Computed values

Rb6Co2O5 [P42/mnm] was studied in PBE+U, where its a-axis length equals 6.928 Å and its c lattice constant equals 12.45 Å.
Within PBEsol, tetragonal YTaCu2Si4 [P4mm] (+2.4% equibiaxial strain in (110)) is found to have an a-axis length of 3.659 Å, a c lattice constant of 9.598 Å, a density ρ of 6.586 g/cm3, an average nearest-neighbor distance of 2.516 Å, a minimum first-shell distance around Cu of 2.366 Å and a maximum distance from Cu to its first-shell neighbors of 2.634 Å.
rhombohedral TiNbC2 [R-3m] was studied in r²SCAN, where its a-axis length equals 3.121 Å, its c lattice constant equals 15.26 Å, its density ρ equals 6.380 g/cm3, its average nearest-neighbor distance equals 2.197 Å, its minimum first-shell distance around C equals 2.190 Å and its maximum distance from C to its first-shell neighbors equals 2.221 Å.
In the lab, unstrained NiSi3P4 (tetragonal famatinite type, I-42m) shows a = 5.155, c = 10.345 Å (300 K, powder XRD). tetragonal NiSi3P4 [I-42m] (+0.75% equibiaxial strain in (110)) was studied in PBEsol, where its a-axis length equals 5.170 Å, its c lattice constant equals 10.43 Å, its density ρ equals 3.179 g/cm3, its average nearest-neighbor distance equals 2.196 Å, its minimum first-shell distance around P equals 2.148 Å and its maximum distance from P to its first-shell neighbors equals 2.292 Å.
Within rev-vdW-DF2, trigonal PbSi3C2Ge2 [P3m1] (pressure: 6 GPa) is found to have an a-axis length of 3.134 Å, a c lattice constant of 14.66 Å, a density ρ of 6.134 g/cm3, an average nearest-neighbor distance of 2.133 Å and a mean distance between the Pb site and its first-shell neighbors of 2.410 Å.
rhombohedral B5AsSb4 [R3m] was studied in PBEsol, where its a-axis length equals 3.643 Å, its c lattice constant equals 44.60 Å, its density ρ equals 5.988 g/cm3 and its average nearest-neighbor distance equals 2.201 Å.
In experiments on Mo2CB (Cmcm), the density is 8.74 g/cm³ (from unit cell). rhombohedral Mo2CB [R-3m] was studied in r²SCAN, where its a-axis length equals 3.137 Å, its c lattice constant equals 15.23 Å, its density ρ equals 8.244 g/cm3 and its average nearest-neighbor distance equals 2.180 Å.
orthorhombic Dy4Co13C4 [Cmmm] was studied in PBE, where its a-axis length equals 11.71 Å, its b-axis length equals 11.98 Å and its c lattice constant equals 3.820 Å.
Within PBE, monoclinic AsAl2BN4 [Pm] (+1.5% equibiaxial strain in (001)) is found to have an a-axis length of 5.266 Å, a b-axis length of 2.928 Å, a c lattice constant of 5.172 Å, a density ρ of 4.076 g/cm3, an average nearest-neighbor distance of 1.772 Å and a minimum first-shell distance around N of 1.524 Å.
Within PBEsol, rhombohedral GaAlO3 [R3c] (+0.75% equibiaxial strain in (0001)) is found to have an a-axis length of 4.927 Å, a c lattice constant of 13.14 Å, a density ρ of 5.219 g/cm3, an average nearest-neighbor distance of 1.894 Å, a minimum first-shell distance around O of 1.886 Å and a maximum distance from O to its first-shell neighbors of 2.102 Å.
trigonal TaMo2CrN4 [P3m1] was studied in PBEsol (remark: doubtful), where its a-axis length equals 2.839 Å, its c lattice constant equals 11.01 Å, its density ρ equals 10.39 g/cm3, its average nearest-neighbor distance equals 2.123 Å, its minimum first-shell distance around Mo equals 2.130 Å and its maximum distance from Mo to its first-shell neighbors equals 2.205 Å.
Measurements on HfO2 (phase not stated) at ambient pressure find a density of 10.2 g/cm³. rutile HfO2 (pressure: 12 GPa) was studied in PBE, where its a-axis length equals 4.762 Å, its c lattice constant equals 3.191 Å, its density ρ equals 9.661 g/cm3, its average nearest-neighbor distance equals 2.052 Å, its minimum first-shell distance around O equals 2.052 Å and its maximum distance from O to its first-shell neighbors equals 2.068 Å.
orthorhombic In3AlAsSb3 [Pmm2] was studied in PBE, where its a-axis length equals 4.537 Å, its b-axis length equals 4.538 Å, its c lattice constant equals 12.86 Å, its density ρ equals 5.091 g/cm3 and its average nearest-neighbor distance equals 2.748 Å.
Within PBEsol, BaFe2P2I2 [Immm] (+0.5% uniaxial strain along [100]) is found to have an a-axis length of 5.116 Å, a b-axis length of 7.070 Å, a c lattice constant of 9.986 Å, a density ρ of 5.193 g/cm3, an average nearest-neighbor distance of 2.386 Å and a minimum first-shell distance around P of 2.091 Å.
monoclinic SmMn4Sn6 [C2] was studied in PBE, where its a-axis length equals 11.82 Å, its b-axis length equals 6.893 Å, its c lattice constant equals 6.881 Å and its β (conventional cell) equals 125.4 °.
Within PBE, GeSi9 [R3m] (-2.25% biaxial strain in the (0001) plane) is found to have an a-axis length of 3.799 Å, a c lattice constant of 48.00 Å, a density ρ of 2.703 g/cm3, an average nearest-neighbor distance of 2.343 Å, a minimum first-shell distance around Ge of 2.360 Å and a maximum distance from Ge to its first-shell neighbors of 2.416 Å.
rhombohedral TiFeCl6 [R3] was studied in rVV10, where its a-axis length equals 6.107 Å, its c lattice constant equals 17.15 Å, its density ρ equals 2.846 g/cm3 and its average nearest-neighbor distance equals 2.391 Å.
monoclinic Ag6GeMoS8 [Pm] was studied in PBEsol, where its a-axis length equals 6.611 Å, its b-axis length equals 7.733 Å, its c lattice constant equals 6.806 Å, its density ρ equals 5.118 g/cm3, its average nearest-neighbor distance equals 2.313 Å and its β (conventional cell) equals 90.79 °.
HfSiC2 [R3m] (+1% biaxial strain in the (0001) plane) was studied in PBEsol, where its a-axis length equals 3.314 Å, its c lattice constant equals 16.59 Å, its density ρ equals 7.278 g/cm3, its average nearest-neighbor distance equals 1.969 Å, its minimum first-shell distance around Hf equals 2.100 Å and its maximum distance from Hf to its first-shell neighbors equals 2.201 Å.
In the lab, YTaO4 (phase not stated) shows a density of 7.5 g/cm³ (Nb-activated phosphor). YTaO4 [P-4m2] was studied in PBE, where its a-axis length equals 3.589 Å, its c lattice constant equals 5.438 Å, its density ρ equals 7.914 g/cm3 and its average nearest-neighbor distance equals 2.103 Å.
Mg2PtPb [P63/mmc] was studied in PBEsol, where its a-axis length equals 4.726 Å, its c lattice constant equals 8.424 Å, its density ρ equals 9.191 g/cm3 and its average nearest-neighbor distance equals 2.726 Å.
CoBN2 [P-3m1] (at 8 GPa) was studied in rev-vdW-DF2, where its a-axis length equals 2.570 Å, its c lattice constant equals 12.04 Å, its density ρ equals 4.715 g/cm3, its average nearest-neighbor distance equals 1.609 Å and its mean bond length between the Co site and its 3 nearest neighbours equals 1.735 Å.
Within PBE, rhombohedral ScGaO3 [R32] (pressure: 4 GPa) is found to have an a-axis length of 5.179 Å, a c lattice constant of 13.99 Å, a density ρ of 4.988 g/cm3, an average nearest-neighbor distance of 2.002 Å, a minimum first-shell distance around O of 1.973 Å and a maximum distance from O to its first-shell neighbors of 2.209 Å.
orthorhombic Zr2NTe [Pmm2] (+1.5% equibiaxial strain in (100)) was studied in PBE, where its a-axis length equals 3.268 Å, its b-axis length equals 3.485 Å, its c lattice constant equals 6.654 Å, its density ρ equals 7.101 g/cm3, its average nearest-neighbor distance equals 2.542 Å and its minimum first-shell distance around Zr equals 2.371 Å.